Calculated properties

Compound & Space group & Case & expt. & Method & Remark & Result \\
\hline
barium zinc tungstate & P$\bar{3}$m1 & - & - & HSE06 & - & theoretical band gap 4.4 eV \\
Gd$_{3}$MgAlSi$_{3}$O$_{10}$N$_{2}$ & I4$_{1}$/a & - & - & r2SCAN & - & volume per atom 11 Å3/atom \\
Ca$_{3}$MnN$_{3}$ & P6$_{3}$/m & - & - & HSE06 & - & theoretical band gap 1.3 eV \\
Ba$_{3}$SrBi$_{2}$RhIrO$_{10}$ & C2 & - & - & r2SCAN & - & density 7.93 g/cm³; energy above the lowest-energy combination of other phases 81 meV per atom; cohesive energy of the solid 4.89 eV/atom \\
BaCdSe2 & Pnma & - & - & r2SCAN+rVV10 & - & heat of formation -1.6 eV/atom \\
Mg$_{5}$Ga$_{6}$O$_{14}$ & Cmc2$_{1}$ & - & - & r2SCAN & - & K$_{0}$ 89 GPa \\
Rb$_{4}$NaVWO$_{4}$F$_{8}$ & Pmm2 & - & - & r2SCAN+rVV10 & - & modulus of elasticity in shear 18 GPa; E 46 GPa \\
Ag$_{5}$Al$_{6}$O$_{12}$ & P$\bar{6}$2m & - & - & r2SCAN & the magnetic order is undecided & largest atomic magnetic moment 0.07 μB; μ_0M_s 0.02 T; Fermi-level spin polarization magnitude 50 %; energy gain of the FM state over the most stable alternative spin configuration 3 meV per magnetic atom \\
FeRuIrGe(112) slab & P4/nmm & - & - & r2SCAN & - & work function Φ 4.8 eV \\
NiPt$_{3}$ & P$\bar{3}$m1 & - & - & r2SCAN & - & K$_{0}$ 242 GPa \\
Na$_{2}$CaOs$_{4}$P$_{4}$ & I4/mmm & face: (0 0 1) & - & r2SCAN & - & weighted surface energy of the Wulff shape 0.67 J m⁻²; area fraction of the dominant facet family in the Wulff shape 65 %; ECS flatness 4.03; elongation ratio of the Wulff shape 1; sphericity of the Wulff shape 0.68; formation energy of a 5 nm nanoparticle -0.437 eV/atom \\
BiInOF$_{4}$ & P2$_{1}$/c & - & - & r2SCAN+rVV10 & - & heat of formation -2.5 eV/atom \\
(H$_{3}$O)Cd(HCl)BrClF & C2/m & - & - & r2SCAN+rVV10 & - & volume per atom 16 Å3/atom \\
HgAl$_{2}$TeSe$_{3}$ & P1 & - & - & evGW0 from r2SCAN & - & minimum direct band gap (evGW0) 2.72 eV \\
δ-Ni$_{2}$Al$_{3}$(01$\bar{1}$1) slab & P$\bar{3}$m1 & no spin & - & r2SCAN & - & γ$_{surf}$ 1.8 J m⁻² \\
YScZr$_{4}$V$_{6}$N$_{6}$ & Pmm2 & - & - & r2SCAN & - & modulus of elasticity in shear 123 GPa; E 306 GPa \\
CaY$_{4}$N$_{4}$ & P2/m & O at infinite dilution & - & r2SCAN & - & heat of solution of oxygen on the nitrogen sublattice -7.91 eV; N-site substitutional solution enthalpy of O at solute saturation -0.97 eV; relaxation volume of O on the N site -3.0 Å^3 \\
NiAs-type RhBi & - & - & volume = 20.55 Å³/atom (diffraction) & r2SCAN & - & volume per atom 21 Å3/atom \\
CuBe2AlS4 & Pmn21 & - & - & r2SCAN, averaged at 300 K, over all directions & - & average effective mass of holes 1.62 m_0 \\
SrPb$_{2}$In$_{2}$O$_{8}$ & P2$_{1}$/m & - & - & r2SCAN & - & modulus of elasticity in shear 47 GPa; E 123 GPa \\
Pd$_{6}$Cu$_{4}$Au$_{6}$B(111) slab & Im$\bar{3}$m & slab: large & - & r2SCAN & - & DFT-r2SCAN H$_{2}$O adsorption energy -0.44 eV; DFT-r2SCAN NH$_{3}$ adsorption energy -1.13 eV; r²SCAN relative adsorption energy ΔΔE_ads(H$_{2}$O − NH$_{3}$) 0.69 eV \\
YO & P-3m1 & - & - & r2SCAN & - & density 4.61 g/cm³; energy above the lowest-energy combination of other phases 77 meV per atom; cohesive energy of the solid 6.63 eV/atom \\
Lu$_{5}$Y$_{6}$CuO$_{18}$ & Cm & - & - & r2SCAN & - & heat of formation -3.5 eV/atom \\
PbIn15Se8S16 & Pm & - & - & HSEsol & - & heat of formation -0.6 eV/atom \\
Ba3Bi2Zn2Sc2O5 & I4/mmm & (101) surface & - & r2SCAN & - & γ$_{surf}$ 0.7 J m⁻² \\
2H-LiTaS$_{2}$ & P6$_{3}$/mmc & - & - & HSE06 with spin-orbit coupling & - & difference between the direct and fundamental band gaps (HSE06+SOC) 0.79 eV; decrease in the HSE06 bandgap on including SOC 0.02 eV \\
GaAlSb$_{2}$ & R3m & - & - & r2SCAN & - & density 4.84 g/cm³; energy above the lowest-energy combination of other phases 2 meV per atom; cohesive energy of the solid 3.13 eV/atom \\
Na2Bi2HfTi2O10 & P21/c & - & - & HSE06 & - & theoretical smallest direct band-gap energy E$_{g}$,dir 4.02 eV \\
Ta$_{5}$N$_{6}$(11$\bar{2}$3) slab & P6$_{3}$/mcm & - & - & r2SCAN & - & work function Φ 3.8 eV \\
Ti$_{7}$Ru$_{3}$Pt$_{6}$N$_{3}$(111) slab & Pm$\bar{3}$m & - & - & r2SCAN & - & γ$_{surf}$ 2.5 J m⁻² \\
Zr2Se3 & C2/m & (001) surface & - & r2SCAN & - & work function Φ 3.4 eV \\
NaTiTa$_{2}$N$_{4}$ & R$\bar{3}$m & - & - & r2SCAN & - & density 9.26 g/cm³; energy above the lowest-energy combination of other phases 78 meV per atom; cohesive energy of the solid 6.41 eV/atom; density of states at the Fermi level 0.38 per eV per atom \\